According to r2SCAN+rVV10, Ti₂SiPb in P-6m2, No. 187 (biaxially strained by -1% in the (0001) plane) has a theoretical electronic band gap of 0.00 eV.

At the MACE-MPA-0 (machine-learned potential) level, strontium titanate in Amm2, No. 38 (biaxially strained by +1% in the (010) plane) shows a volume per atom of 12.6 Å3/atom. In the lab, unstrained SrTiO3 (Pm-3m) shows a volume of 11.91 Å³/atom (diffraction).

At the r2SCAN level, Pb₂SnHf₃O₉ in P-3m1, No. 164 shows a density of 9.511 g/cm³, a lattice parameter a of 5.841 Å and an avg. NN distance at the Hf site (6 neighbors) of 2.068 Å.

According to HSE06@PBE, FeSi-type ruthenium monosilicide in P2₁3, No. 198 has a theoretical smallest valence-to-conduction band gap at the same k-point of 0.487 eV. Experiment gives it a band gap of 0.31 eV (activated resistivity).

According to r2SCAN, sulvanite-type Cu3TaSe4 in P-43m (+0.8% uniaxial strain along [111]) has a me* of 1.06 mₑ.

At the PBEsol level, dhcp Co in P63/mmc shows a wavenumber of the lowest-lying optical phonon at the Brillouin zone centre (negative if imaginary) of 117.0 cm^-1.

According to PBE0@PBE, lithium niobate in R3m, No. 160 has a theoretical smallest valence-to-conduction band gap at the same k-point of 6.297 eV. As measured, LiNbO3 (R3c) has a smallest direct gap of 4.0 eV (single crystal, 298 K, direct transition).

According to PBE, Hf₂TiCN₂ in P3m1, No. 156 ((11-20)-plane biaxial strain: +1%, cell clamped out of plane) has a mean nearest-neighbor separation of 2.226 Å, a distance from nitrogen to the closest atom in its first coordination shell of 2.220 Å and a longest center-to-vertex distance in the N coordination polyhedron of 2.355 Å.

At the MACE-MPA-0 (machine-learned potential) level, ordered WGe₀.₂₅Si₁.₇₅ in Pm, No. 6 (biaxially strained by +1.6% in the (001) plane) shows a volume per atom of 14.0 Å3/atom.

According to PBEsol, BiGaAsSb in R3m has an enthalpy of formation of 0.07 eV/atom.

At the rev-vdW-DF2 level, ordered In₀.₅Ga₀.₅Se in R3m, No. 160 shows a theoretical smallest valence-to-conduction band gap at the same k-point of 0.242 eV.

According to rev-vdW-DF2, NbReS2Te2 in Pmn21 (+2.4% biaxial strain in the (001) plane) has a volume per atom of 22.6 Å3/atom.